Simulation summary

crystal; symmetry; system; theory; remark; result; lab value
γ-trisilicon tetranitride; -; (111) biaxial strain, ε∥ = +3%, ε⊥ = 0; mBJ; -; computed lowest direct band-gap energy E_dir 4.121 eV; unstrained Si3N4 (cubic spinel, Fd-3m): band gap = 4.8 eV (powder, soft X-ray absorption and emission spectroscopy)
hafnium germanate; C2221; -; vdW-DF-cx; -; computed lowest direct band-gap energy E_dir 4.882 eV; -
ScBrI2; C2/m; at 6 GPa; r2SCAN+D3(BJ); -; computed lowest direct band-gap energy E_dir 1.280 eV; -
beta-cristobalite silicon(IV) oxide; I-42d; +0.8% isotropic strain within the (001) plane; BEEF-vdW; -; computed lowest direct band-gap energy E_dir 5.688 eV; unstrained SiO2 (P42/mnm): optical gap = 8.75 eV (single crystal, 290 K, optical absorption threshold)
MgCdZn2O4; I-4m2; +3% biaxial strain in the (001) plane; HSE; -; computed lowest direct band-gap energy E_dir 3.362 eV; -
LiNbOsPb; F-43m; -; GGA-PBEsol; -; computed lowest direct band-gap energy E_dir 1.283 eV; -
Rb2CaCdF6; Fm-3m; -; PBEsol0; -; computed lowest direct band-gap energy E_dir 8.216 eV; -
AgZnInS3; Cm; -; HSE; -; computed lowest direct band-gap energy E_dir 1.584 eV; -
Rb2AuAs; Cmcm; constrained to the Cs2AuAs lattice; GW (G0W0@HSE06); -; computed lowest direct band-gap energy E_dir 1.729 eV; -
ordered Mg0.6Zn0.4S0.6Se0.4; R3m; -2.25% uniaxial deformation along [1-100]; r²SCAN; -; computed lowest direct band-gap energy E_dir 2.554 eV; -
InAl2AsSb2; P3m1; constrained to the InGa2AsSb2 lattice; evGW0@r2SCAN; -; computed lowest direct band-gap energy E_dir 0.674 eV; -
Ca2PbTe3; P-3m1; -; LDA (VWN); -; computed lowest direct band-gap energy E_dir 1.512 eV; -
InAl5As6; C222; -; DD-RSH-CAM; -; computed lowest direct band-gap energy E_dir 2.294 eV; -
KCuCl2; R-3m; +2% isotropic strain within the (0001) plane; B1WC; -; computed lowest direct band-gap energy E_dir 4.971 eV; -
Ag2ZnGeTe4; I-4; -; revM11; -; computed lowest direct band-gap energy E_dir 4.799 eV; -
In3GaSbAs3; Amm2; -; r²SCAN; doubtful: the gap is so narrow that the bands may be crossed or inverted; computed lowest direct band-gap energy E_dir 0.069 eV; -
Ba4PBiO; I4mm; [100], [001] shear strain component = +1.5%; HSEsol; -; "computed lowest direct band-gap energy E_dir 1.027 eV; E_strain 0.406 meV per atom; shearing stress 0.257 GPa"; -
MgHg2S3; Imm2; -; HISS; -; computed lowest direct band-gap energy E_dir 1.921 eV; -
ordered Ba0.25Sr0.75HAs; Imm2; -; HSE; -; "computed lowest direct band-gap energy E_dir 1.870 eV; hole effective mass (harmonic mean over directions) 0.553 m_e"; -
LiNaAg2Se2; P-3m1; -; MS-PBEl; -; computed lowest direct band-gap energy E_dir 0.351 eV; -
Sb2SO6; C2/c; -; PBEsol+D3(BJ); -; computed lowest direct band-gap energy E_dir 3.144 eV; -
Pb2SSe; I41/amd; -; optB88-vdW; -; computed lowest direct band-gap energy E_dir 0.520 eV; PbS0.5Se0.5 (alloy, Fm-3m): band gap = 0.33 eV (300 K)
Al5PBi2Sb2; Imm2; -; TPSS; -; computed lowest direct band-gap energy E_dir 0.587 eV; -
Be3As2; P63/mmc; -; HSE; -; computed lowest direct band-gap energy E_dir 2.769 eV; -
ordered In0.2Ga0.8As; R3m; -; r2SCAN+SOC; -; computed lowest direct band-gap energy E_dir 0.318 eV; In0.2Ga0.8As (alloy, F-43m): band gap = 1.13 eV (film, 300 K, direct, epitaxial single crystal on (100) GaAs, n = 1e17 to 1e18 cm-3, electroreflectance)
NaBTiO4; I-4; -; GGA-PBEsol; -; computed lowest direct band-gap energy E_dir 4.143 eV; -
gallium monosulfide; R3m; -; DD-PBE0; -; computed lowest direct band-gap energy E_dir 2.763 eV; GaS (P63/mmc): smallest direct gap = 3.05 eV
Al3P2As; Imm2; -; DFT-LDA; -; computed lowest direct band-gap energy E_dir 1.438 eV; -
HfZrN2O; I4mm; -; GGA-PBEsol; -; computed lowest direct band-gap energy E_dir 2.010 eV; -
SiC2N4; Pn-3m; -; N12-SX; -; computed lowest direct band-gap energy E_dir 5.762 eV; -
sodium hexafluorotantalate; Fm-3m; -; HSE; -; "computed lowest direct band-gap energy E_dir 8.597 eV; arithmetic mean of the Voigt and Reuss shear moduli 10.42 GPa; Hill Young's modulus EH 27.32 GPa; elastic stiffness coefficient c11 59.58 GPa; elastic stiffness coefficient c12 6.44 GPa; elastic stiffness coefficient c44 4.90 GPa"; -
MgY4Se7; Cm; uniaxial [010] strain of +3%, laterally clamped; HSE; -; computed lowest direct band-gap energy E_dir 1.993 eV; -